- NaCl-type AlAs: GGA-PBEsol density of states within about 0.2 eV of the Fermi energy 0.395 states/eV per atom, average Fermi velocity 7.545 10⁵ m/s, energy relative to zinc blende 199.0 meV atom⁻¹
- Zr3O (space group P6_322), +1.5% (10-10) biaxial strain, out-of-plane dimension fixed: r²SCAN (remark: doubtful: the average over energy may be far from the value at the Fermi level itself, and can even change the other way) density of states within about 0.2 eV of the Fermi energy 0.657 states/eV per atom
- CaCu5-type LaCo5: DFT-LDA density of states within about 0.2 eV of the Fermi energy 1.548 states/eV per atom, spin polarisation near the Fermi level -80.38 %, maximum local spin moment 1.481 μ_B; vs expt.: ordered moment = 1.76 μB (for Co, 293 K, time-of-flight neutron powder diffraction)
- L12 Ni3Fe, lattice parameters set to Ni3Al values: r²SCAN density of states within about 0.2 eV of the Fermi energy 0.600 states/eV per atom, spin polarisation near the Fermi level -56.32 %, maximum local spin moment 3.172 μ_B; vs expt.: unstrained Ni3Fe (Cu3Au type (L1_2), Pm-3m): ordered moment = 2.97 μB (for Fe, 298 K, neutron diffraction and magnetization)
- Sn2PbSi (space group Pmm2): PBEsol+D3(BJ) (remark: doubtful) density of states within about 0.2 eV of the Fermi energy 0.135 states/eV per atom
- rock-salt LaAs (space group Fm-3m), -3.6% biaxial strain in the (001) plane: GGA-PBE (remark: doubtful) density of states within about 0.2 eV of the Fermi energy 0.118 states/eV per atom
- In3P2As (space group P-3m1): r²SCAN+D3(BJ) density of states within about 0.2 eV of the Fermi energy 0.449 states/eV per atom
- InCu3O2 (space group R-3m), at 10 GPa: r²SCAN density of states within about 0.2 eV of the Fermi energy 0.115 states/eV per atom
- CuBiTe2 (space group R3m): LAK density of states within about 0.2 eV of the Fermi energy 0.239 states/eV per atom
- MoAlB MAB phase (space group Cmcm), at 5 GPa: r²SCAN density of states within about 0.2 eV of the Fermi energy 0.210 states/eV per atom
- HfWSe2Te2 (space group P3m1): vdW-DF-cx density of states within about 0.2 eV of the Fermi energy 0.300 states/eV per atom
- NiAgCu4Al2 (space group R3m), uniaxial ε_[11-20] = +1.6%, ε_⊥ = 0: GGA-PBEsol density of states within about 0.2 eV of the Fermi energy 0.307 states/eV per atom, energy difference ΔE with respect to the unstrained lattice 2.236 meV atom⁻¹, axial stress under uniaxial loading (tensile positive) 3.850 GPa
- LiSr4Mg (space group I422), +1.5% (100) biaxial strain: GGA-PBEsol density of states within about 0.2 eV of the Fermi energy 1.127 states/eV per atom, energy difference ΔE with respect to the unstrained lattice 0.798 meV atom⁻¹, mean biaxial stress (tension positive) 0.219 GPa
- WMoS6 (space group Amm2): DFT-LDA density of states within about 0.2 eV of the Fermi energy 0.346 states/eV per atom
- MnPtGeSi (space group P21): r²SCAN density of states within about 0.2 eV of the Fermi energy 0.420 states/eV per atom, spin polarisation near the Fermi level -23.92 %, maximum local spin moment 2.605 μ_B
- TaNbSe5 (space group Amm2), at a pressure of 1.5 GPa: GGA-PBE density of states within about 0.2 eV of the Fermi energy 0.586 states/eV per atom
- Ti4TaGa4Al (space group C2/m), uniaxial ε_[001] = +2%, ε_⊥ = 0: GGA-PBE density of states within about 0.2 eV of the Fermi energy 0.685 states/eV per atom, energy difference ΔE with respect to the unstrained lattice 3.632 meV atom⁻¹, axial stress under uniaxial loading (tensile positive) 4.116 GPa
- A15 V3Si, lattice parameters set to V3Ge values: r²SCAN (remark: doubtful: the average over energy may be far from the value at the Fermi level itself, and can even change the other way) density of states within about 0.2 eV of the Fermi energy 1.463 states/eV per atom
- GeSnCSe (space group R3m), at a pressure of 2 GPa: r²SCAN density of states within about 0.2 eV of the Fermi energy 0.365 states/eV per atom, average Fermi velocity 7.843 10⁵ m/s
- AgCu2Sn (space group F-43m), at a pressure of 4 GPa: PW91 density of states within about 0.2 eV of the Fermi energy 0.219 states/eV per atom, average Fermi velocity 12.01 10⁵ m/s
- La3Si2 (space group P4/mbm): SCAN density of states within about 0.2 eV of the Fermi energy 1.000 states/eV per atom
- CoMn2SnO6 (space group R3): AM05 density of states within about 0.2 eV of the Fermi energy 0.422 states/eV per atom, spin polarisation near the Fermi level 99.47 %, maximum local spin moment 4.017 μ_B
- ZrMoN2 (space group P-6m2): GGA-PBEsol density of states within about 0.2 eV of the Fermi energy 0.532 states/eV per atom, average Fermi velocity 2.584 10⁵ m/s
- MnRhCd2 (space group Fm-3m), at 1.5 GPa: GGA-PBE density of states within about 0.2 eV of the Fermi energy 0.640 states/eV per atom, average Fermi velocity 4.547 10⁵ m/s, spin polarisation near the Fermi level -28.63 %, maximum local spin moment 3.704 μ_B
- AgCuPtSn (space group F-43m): r²SCAN density of states within about 0.2 eV of the Fermi energy 0.320 states/eV per atom, average Fermi velocity 10.36 10⁵ m/s
- CoNiSi2 (space group Pmn2_1), +1.5% (100) biaxial strain: GGA-PBEsol density of states within about 0.2 eV of the Fermi energy 0.350 states/eV per atom, energy difference ΔE with respect to the unstrained lattice 2.010 meV atom⁻¹, mean biaxial stress (tension positive) 1.778 GPa
- rock-salt ScSb (space group Fm-3m): revTPSS density of states within about 0.2 eV of the Fermi energy 0.177 states/eV per atom, average Fermi velocity 6.967 10⁵ m/s, G_Hill 38.41 GPa, Hill Young's modulus E_H 97.45 GPa, elastic tensor component C11 171.0 GPa, elastic tensor component C12 19.73 GPa
- MnNiH4 (space group Cmmm): GGA-PBE density of states within about 0.2 eV of the Fermi energy 0.216 states/eV per atom, spin polarisation near the Fermi level -16.03 %, maximum local spin moment 3.185 μ_B
- K (space group Im-3m): r²SCAN+D4 density of states within about 0.2 eV of the Fermi energy 0.717 states/eV per atom, average Fermi velocity 8.710 10⁵ m/s, Drude ħω_p (rms average over x, y and z) 4.259 eV, direction-averaged ρλ 22.78 10⁻¹⁶ Ω m²; vs expt.: plasma energy = 3.94 eV (from optical plasma edge, core polarisation neglected)
- V2S3Se, sheet, on the lattice of Sn2S3Se: GGA-PBEsol density of states within about 0.2 eV of the Fermi energy 0.640 states/eV per atom, spin polarisation near the Fermi level 99.55 %, maximum local spin moment 1.295 μ_B
- AgTaP2 (space group R-3m), at a pressure of 5 GPa: GGA-PBE density of states within about 0.2 eV of the Fermi energy 0.342 states/eV per atom, average Fermi velocity 3.959 10⁵ m/s
- half-Heusler ErNiSb (space group F-43m), -0.75% biaxial strain in the (001) plane: DFT-LDA (remark: doubtful) density of states within about 0.2 eV of the Fermi energy 3.960 states/eV per atom